Computed values

compound, symmetry, expt., theory, calculated band gap [eV]
chalcopyrite magnesium silicon arsenide, -, optical gap 1.83 eV (at an unstated temperature), HSE06, 1.81
CaZrAs2, R-3m, -, r2SCAN, 0.00
BaCuSn2, "Cmcm, no. 63", -, r2SCAN, 0.00
Sc3HgN, "Pm-3m, no. 221", -, HSE06, 0.00
BaBe(PO4)F, Cc, -, r2SCAN0, 9.45
BaHgS2, "Pmc21, no. 26", -, GW (G0W0@HSE06), 2.43
double perovskite Ba2MgMoO6, -, "band gap 2.7 eV (powder, diffuse reflectance)", HSE06, 3.45
BiTa2O6F, Imma, -, HSE06, 3.78